Within PET-MAD-S 1.6 (machine-learned potential), hcp iron (biaxially strained by +1.5% in the (0001) plane, cell otherwise fixed) (remark: without LO-TO splitting) is found to have a highest-frequency Γ mode without LO–TO splitting of 291 1/cm.
GaBNP (#187) (biaxial ε∥ = +1%, (0001) plane) was studied in LDA (remark: without LO-TO splitting), where its highest-frequency Γ mode without LO–TO splitting equals 951 1/cm.
MgEu2O3 (#71) was studied in MACE-MPA-0 (machine-learned potential) (remark: without LO-TO splitting), where its highest-frequency Γ mode without LO–TO splitting equals 387 1/cm.
AlGa2In3Sb6 (#8) was studied in PET-MAD-S 1.6 (machine-learned potential) (remark: without LO-TO splitting), where its highest-frequency Γ mode without LO–TO splitting equals 305 1/cm.
Na2MgCd (P63/mmc) (+1.5% uniaxial strain along [1-100]) was studied in MACE-MPA-0 (machine-learned potential) (remark: without LO-TO splitting), where its highest-frequency Γ mode without LO–TO splitting equals 186 1/cm.
ZnCoO2 (#187) was studied in vdW-DF-cx (remark: without LO-TO splitting), where its highest-frequency Γ mode without LO–TO splitting equals 482 1/cm.
Within PET-MAD-S 1.6 (machine-learned potential), In4Te3S (#65) (remark: without LO-TO splitting) is found to have a highest-frequency Γ mode without LO–TO splitting of 300 1/cm.
Within EAM (force field), AlCoAg2 (#123) (4 GPa) (remark: without LO-TO splitting) is found to have a highest-frequency Γ mode without LO–TO splitting of 301 1/cm.
Cs2BrI (#123) was studied in RPBE (remark: without LO-TO splitting), where its highest-frequency Γ mode without LO–TO splitting equals 67 1/cm.
Experiment gives GaSb (F-43m) a highest zone-centre phonon of 225.6 cm⁻¹ (zinc blende, Raman scattering). Within SevenNet-0 (machine-learned potential), zinc-blende GaSb (F-43m) (remark: without LO-TO splitting) is found to have a highest-frequency Γ mode without LO–TO splitting of 182 1/cm.
In the lab, MgSiN2 (wurtzite-derived orthorhombic, Pna21) shows a highest zone-centre phonon of 1026 cm⁻¹ (powder, Raman). chalcopyrite MgSiN2 (I-42d) was studied in PBE (remark: without LO-TO splitting), where its highest-frequency Γ mode without LO–TO splitting equals 850 1/cm.
Within PET-OMAD-S+D3(BJ) (machine-learned potential), Be2CaAs2 (#164) (uniaxially strained by +2% along [0001]) (remark: without LO-TO splitting) is found to have a highest-frequency Γ mode without LO–TO splitting of 472 1/cm.
A freestanding sheet of SnCdCl6 was studied in PBE (remark: without LO-TO splitting), where its highest-frequency Γ mode without LO–TO splitting equals 303 1/cm.
Within LDA, CdPdLi2 (#225) (remark: without LO-TO splitting) is found to have a highest-frequency Γ mode without LO–TO splitting of 426 1/cm.
AlGa2InAs4 (#115) was studied in PET-OMAD-S+D3(BJ) (machine-learned potential) (remark: without LO-TO splitting), where its highest-frequency Γ mode without LO–TO splitting equals 372 1/cm.
Ga2PAs (P3m1) was studied in CHGNet 0.3.0 (machine-learned potential) (remark: without LO-TO splitting), where its highest-frequency Γ mode without LO–TO splitting equals 259 1/cm.
CuAlCr4S8 (F-43m) (+0.75% biaxial strain in the (001) plane) was studied in PBE (remark: without LO-TO splitting), where its highest-frequency Γ mode without LO–TO splitting equals 394 1/cm.
Experiment gives unstrained Te (P3221) a highest zone-centre phonon of 142 cm⁻¹ (Raman). Within MACE-MPA-0+D3(BJ) (machine-learned potential), trigonal tellurium (#152) (+1.5% strain along [11-20], no Poisson relaxation) (remark: doubtful: it relaxed to a cell whose proportions differ from the given one's by over 8%; without LO-TO splitting) is found to have a highest-frequency Γ mode without LO–TO splitting of 94 1/cm.
Experiment gives CsCl (Pm-3m) a highest zone-centre phonon of 101 cm⁻¹ (film, far-infrared transmission). alpha-CsCl (Pm-3m) (-0.75% biaxial strain in the (111) plane) was studied in PBEsol (remark: without LO-TO splitting), where its highest-frequency Γ mode without LO–TO splitting equals 99 1/cm.
When NbS2 (3-layer polytype, R3m) is measured, the highest zone-centre phonon is 450 cm⁻¹ (Raman spectroscopy). Within r²SCAN+rVV10, niobium disulphide (#164) (remark: without LO-TO splitting) is found to have a highest-frequency Γ mode without LO–TO splitting of 401 1/cm.
Within MACE-MPA-0 (machine-learned potential), RuTaO4 (#14) (remark: without LO-TO splitting) is found to have a highest-frequency Γ mode without LO–TO splitting of 693 1/cm.
1T-SnSe2 (P-3m1) was studied in LDA (remark: without LO-TO splitting), where its highest-frequency Γ mode without LO–TO splitting equals 242 1/cm.
Within MACE-MPA-0+D3(BJ) (machine-learned potential), Hf2SnTiO8 (I-42m) (remark: without LO-TO splitting) is found to have a highest-frequency Γ mode without LO–TO splitting of 727 1/cm.
Within PBE, TaOTe (#65) (remark: without LO-TO splitting) is found to have a highest-frequency Γ mode without LO–TO splitting of 563 1/cm.